First-principles data

We ran revTPSS on Mn3Pt2Re3 (P-6m2, No. 187) (remark: doubtful: it includes the strain energy of another functional's geometry) and found that its formation energy is -0.1 eV per atom.

When monoclinic HfO2 (P21/c) is calculated with DFT-PBE, the formation energy is -3.6 eV per atom. Experiment gives it a formation enthalpy of -1144.7 kJ/mol (monoclinic, 298 K).

When TaVSe5 (I4mm) is calculated with DFT-PBE (remark: doubtful: it includes the strain energy of another functional's geometry), the formation energy is -0.2 eV per atom.

When BaGa2Zn2 (P4/nmm, No. 129) is calculated with DFT-PBEsol (remark: doubtful: it includes the strain energy of another functional's geometry), the formation energy is -0.3 eV per atom.

We ran DFT-PBEsol on AuInSeTe (R3m) and found that its formation energy is -0.2 eV per atom.

When tetragonal lead titanium oxide is calculated with DFT-PBE (remark: doubtful: it relaxed to a cell whose proportions differ from the given one's by over 8%), the formation energy is -2.3 eV per atom. In experiments on it, the formation enthalpy is -1191 kJ/mol (single crystal, 298 K, Knudsen effusion mass spectrometry with DSC heat capacities).

We ran DFT-PBEsol on GeMoSiZr (Pmmm, No. 47) (remark: doubtful: it relaxed to a cell whose proportions differ from the given one's by over 8%) and found that its formation energy is -0.3 eV per atom.

When Cd2F6Sn (Cmcm, No. 63) is calculated with DFT-PBEsol (remark: doubtful: it includes the strain energy of another functional's geometry), the formation energy is -2.1 eV per atom.

We ran MACE-MPA-0 (machine-learned potential) on TiNb (Pmmn) and found that its formation energy is 0.1 eV per atom.

When V7HgO12 (C2/m) is calculated with PBE+U, the formation energy is -2.2 eV per atom.

When AgAuPd2 (Cmmm, No. 65) is calculated with PET-OMat-S (machine-learned potential), the formation energy is 0.0 eV per atom.

When GaLuO3 (P63/mmc) is calculated with DFT-PBEsol, the formation energy is -2.4 eV per atom.

When rhenium ditelluride (ReTe2) (R3m, No. 160) is calculated with SCAN (remark: doubtful: it includes the strain energy of another functional's geometry), the formation energy is 0.2 eV per atom.

We ran MACE-MPA-0 (machine-learned potential) on CdZrO2Se (P4/mmm) and found that its formation energy is -1.9 eV per atom.

When Si4W3Zr (Pmm2, No. 25) is calculated with PET-OMAD-S (machine-learned potential) (remark: doubtful: it relaxed to a cell whose proportions differ from the given one's by over 8%), the formation energy is -0.2 eV per atom.

We ran DFT-PBEsol on Hf2O6Zr (P-3m1, No. 164) and found that its formation energy is -3.5 eV per atom.